Computed values

Formula & System & Method & Remark & Calculated largest gap near EF [eV] & Calculated energy separation between the highest filled and lowest empty states [eV] & Total spin moment ms of the cell [Bohr magnetons] & max. atomic spin moment ms [Bohr magnetons] & lab value \\
\hline
cubic ScN & neutral Sc vacancy, supercell of 32 atoms & HSE03 & doubtful: the moment doesn't fit the electron count, so bands are partly filled on this k-mesh & 1.099 & 0.000 & 0.750 & 0.088 & undoped ScN (rock salt, Fm-3m): band gap = 1.2 eV (ARPES) \\